Simulation summary

At the MACE-MPA-0 (machine-learned potential) level, copper tin oxide (CuSn3O4) (No. 25) (remark: doubtful: it includes the strain energy of another functional's geometry) shows an enthalpy of formation of -1.19 eV per atom. At the LAK level, a two-dimensional crystal of ordered MoSe1.5Te0.5 (remark: doubtful: it includes the strain energy of another functional's geometry) shows an enthalpy of formation of -0.52 eV per atom. At the PBEsol level, intermetallic PtAl4 (No. 87) shows an enthalpy of formation of -0.38 eV per atom. At the WC level, Ti2Ag (I4/mmm) (remark: doubtful: it includes the strain energy of another functional's geometry) shows an enthalpy of formation of -0.08 eV per atom. As measured, it has a formation enthalpy of -6.901 kJ/mol (powder, direct synthesis calorimetry). According to PBE, hafnium sulfide (Hf3S4) (No. 12) (remark: doubtful: it includes the strain energy of another functional's geometry) has an enthalpy of formation of -1.50 eV per atom. According to PBEsol, yttrium indium nitride (Y3InN4) (No. 221) has an enthalpy of formation of -1.33 eV per atom. At the r²SCAN level, ordered Hg0.6Zn0.4Se0.2Te0.8 (No. 8) shows an enthalpy of formation of -0.35 eV per atom. At the r²SCAN level, magnesium cadmium zinc oxide (Mg2CdZn3O6) (No. 156) shows an enthalpy of formation of -1.94 eV per atom. According to r²SCAN, a sheet of As4Se5S (remark: doubtful: it includes the strain energy of another functional's geometry) has an enthalpy of formation of -0.11 eV per atom. At the LDA level, ordered Ga0.5Al0.5As0.75Sb0.25 (No. 160) (remark: doubtful: it includes the strain energy of another functional's geometry) shows an enthalpy of formation of -0.29 eV per atom. At the PBE+D3(BJ) level, tetradymite-type Sb2SeTe2 (R-3m) shows an enthalpy of formation of -0.19 eV per atom. According to PBE, GeSi2 (No. 12) has an enthalpy of formation of 0.04 eV per atom. At the PBEsol level, intermetallic Fe4Ni (No. 87) shows an enthalpy of formation of 0.04 eV per atom. According to PBE, intermetallic IrCo2Ni (No. 156) has an enthalpy of formation of 0.06 eV per atom. According to PBEsol, potassium sodium palladium hydride (KNaPdH4) (No. 119) has an enthalpy of formation of -0.28 eV per atom. According to PET-OMat-S (machine-learned potential), intermetallic IrCu3Al5 (No. 44) has an enthalpy of formation of -0.24 eV per atom. According to rSCAN, ordered Al0.625Ga0.375P0.875Sb0.125 (No. 8) (remark: doubtful: it includes the strain energy of another functional's geometry) has an enthalpy of formation of -0.58 eV per atom. According to PBEsol, nickel zinc oxide (Ni2ZnO4) (No. 88) has an enthalpy of formation of -1.03 eV per atom. At the PET-OMat-S (machine-learned potential) level, Ga3N2As (No. 119) shows an enthalpy of formation of -0.20 eV per atom. According to PBE+D3(BJ), HfZrNbTe6 (Cm) has an enthalpy of formation of -0.69 eV per atom. At the PBE level, hexagonal lanthanum sesquioxide (No. 164) shows an enthalpy of formation of -3.41 eV per atom. Experimentally, it has a formation enthalpy of -1793.7 kJ/mol (A-type hexagonal). At the PBE level, intermetallic Mg4GaBi (No. 166) (remark: doubtful: it includes the strain energy of another functional's geometry) shows an enthalpy of formation of -0.13 eV per atom. At the PBE level, Ga2AlIn3P3As3 (No. 8) (remark: doubtful: it includes the strain energy of another functional's geometry) shows an enthalpy of formation of -0.27 eV per atom. According to LDA, aluminum indium gallium arsenide (AlInGa4As6) (No. 8) has an enthalpy of formation of -0.33 eV per atom. At the PBE level, calcium lanthanum copper germanide (CaLaCu4Ge4) (No. 12) shows an enthalpy of formation of -0.47 eV per atom. According to PBEsol, intermetallic NiFe (No. 51) has an enthalpy of formation of -0.02 eV per atom. According to PBEsol, ordered Na0.5Li0.5Ta0.5Nb0.5O3 (No. 5) has an enthalpy of formation of -2.65 eV per atom. At the MACE-MPA-0 (machine-learned potential) level, BaSr2Ca3Hg4 (Pm) shows an enthalpy of formation of -0.44 eV per atom. At the LDA level, a two-dimensional crystal of diarsenic triselenide (As2Se3) (No. 12) (1L) (remark: doubtful: it includes the strain energy of another functional's geometry) shows an enthalpy of formation of -0.04 eV per atom. According to PBE, lithium iodide (LiI) (No. 186) has an enthalpy of formation of -1.35 eV per atom. When LiI (cubic, Fm-3m) is measured, the formation enthalpy is -270.3 kJ/mol (298 K). At the PBE+D3(BJ) level, a two-dimensional crystal of AuSbS2 (No. 99) (1L) shows an enthalpy of formation of 0.14 eV per atom. At the LDA level, ordered CdS0.25Te0.75 (No. 25) shows an enthalpy of formation of -0.42 eV per atom.